Computed values

B1 LiCl, at 7.5 GPa
functional: PBEsol
remark: without LO-TO splitting
highest optical phonon frequency at Γ: 313 cm^-1
experiment: LiCl (Fm-3m): highest zone-centre phonon 201 cm⁻¹ (film, far-infrared transmission)